PET-MAD-S 1.6+D3(BJ) (machine-learned potential) predicts that rhombohedral ordered HgSe0.5Te0.5 (R3m) has a volume per atom of 32.0 Å³ per atom.
r2SCAN meta-GGA gives tetragonal ZrMn4Al8 (I4/mmm) a volume per atom of 13.9 Å³ per atom.
MACE-MPA-0 (machine-learned potential) predicts that tetragonal GeZrO4 (P4/nbm) has a volume per atom of 10.7 Å³ per atom. Experimentally, GeZrO4 (I41/a) has a volume of 10.41 Å³/atom (diffraction).
DFT (PBE) gives monoclinic PtPdGeSi (Pm) a volume per atom of 16.2 Å³ per atom.
MACE-MPA-0 (machine-learned potential) gives tetragonal K3TaNb2O9 (P4mm) (+2% uniaxial strain along [110]) a volume per atom of 13.6 Å³ per atom.
GFN1-xTB (tight binding) predicts that rock-salt VC (at 12 GPa) has a volume per atom of 8.3 Å³ per atom. As measured, VC (Fm-3m) at ambient pressure has a volume of 9.14 Å³/atom (diffraction).
PET-MAD-S 1.6 (machine-learned potential) predicts that rhombohedral NaGaF4 (R-3m) has a volume per atom of 11.1 Å³ per atom.
DFT (PBEsol) gives Zr2InC MAX phase (-1.5% biaxial strain in the (0001) plane) a volume per atom of 17.4 Å³ per atom.
MACE-MPA-0 (machine-learned potential) predicts that tetragonal Sr2FeVO6 (P4/mmm) (at 4 GPa) has a volume per atom of 11.8 Å³ per atom.
DFT (PBE) gives SrZn2Ge2 (I4/mmm) (-2% biaxial strain in the (001) plane) a volume per atom of 20.6 Å³ per atom.
GFN1-xTB (tight binding) predicts that orthorhombic Ti2VC3 (Immm) (+0.5% biaxial strain in the (100) plane) has a volume per atom of 9.3 Å³ per atom.
DFT (PBEsol) predicts that InAlNAs (R3m) has a volume per atom of 18.7 Å³ per atom.
PET-MAD-S 1.6+D3(BJ) (machine-learned potential) predicts that trigonal InGa2As3 (P3m1) has a volume per atom of 24.3 Å³ per atom.
PET-MAD-S 1.6 (machine-learned potential) predicts that tetragonal PdAuPb4 (I422) (-2.4% biaxial strain in the (001) plane) has a volume per atom of 24.5 Å³ per atom.
DFT (PBE) predicts that Ag2AuIn3Sn2 (Pm) has a volume per atom of 24.5 Å³ per atom.
PET-OMat-S (machine-learned potential) predicts that NiS (Fm-3m) (+3% uniaxial strain along [111]) has a volume per atom of 13.3 Å³ per atom. Experimentally, unstrained NiS (R3m) has a volume of 13.96 Å³/atom (diffraction).
DFT (PBEsol) gives rhombohedral ZnAuScO4 (R3m) a volume per atom of 12.6 Å³ per atom.
DFT (PBEsol) predicts that trigonal ordered Si1.5Ge0.5C (P3m1) (at 4 GPa) has a volume per atom of 12.5 Å³ per atom.
DFT (PBEsol) gives triclinic Si2As3PO14 (P1) (-1% biaxial strain in the (001) plane) a volume per atom of 10.3 Å³ per atom.
PBE+D4 predicts that simple cubic Bi (Pm-3m) has a volume per atom of 34.2 Å³ per atom. Experimentally, Bi (R-3m) has a volume of 35.38 Å³/atom (diffraction).
TPSS predicts that tetragonal CsAgO (I4/mmm) has a volume per atom of 28.0 Å³ per atom. In experiments on it, the volume is 26.96 Å³/atom (diffraction).
PET-MAD-S 1.6 (machine-learned potential) predicts that trigonal Na2BaMgP2O8 (P-3) has a volume per atom of 12.1 Å³ per atom. In the lab, Na2BaMgP2O8 (P-3) shows a volume of 12.17 Å³/atom (diffraction).
DFT-LDA gives fcc Ru a volume per atom of 13.1 Å³ per atom. Experiment gives Ru (P63/mmc) a volume of 13.57 Å³/atom (diffraction).
LAK predicts that trigonal ordered In0.5Al0.5N (P3m1) has a volume per atom of 13.3 Å³ per atom.
PET-OMAD-S (machine-learned potential) predicts that rhombohedral LaYAl2O6 (R32) (-2.4% biaxial strain in the (0001) plane) has a volume per atom of 10.2 Å³ per atom.
DFT (PBEsol) gives cubic Ti2Zn3Sb4 (P-43m) (at 1 GPa) a volume per atom of 25.4 Å³ per atom.
SevenNet-l3i5 (machine-learned potential) predicts that TaSbS5 (Cmcm) has a volume per atom of 37.7 Å³ per atom.
DFT (PBEsol) predicts that monoclinic CoNiSnS4 (Cm) has a volume per atom of 17.7 Å³ per atom.
MACE-MPA-0 (machine-learned potential) gives tetragonal NbZr2TiO8 (P-4m2) a volume per atom of 11.2 Å³ per atom.
r2SCAN meta-GGA predicts that orthorhombic MgZnCd2O4 (Cmc2_1) (-2.4% biaxial strain in the (010) plane) has a volume per atom of 13.7 Å³ per atom.
PW91 predicts that orthorhombic RhIrO4 (Cmmm) (-2% biaxial strain in the (100) plane) has a volume per atom of 10.5 Å³ per atom.
DFT-LDA predicts that Mo8Se3Te (P3m1) has a volume per atom of 16.8 Å³ per atom.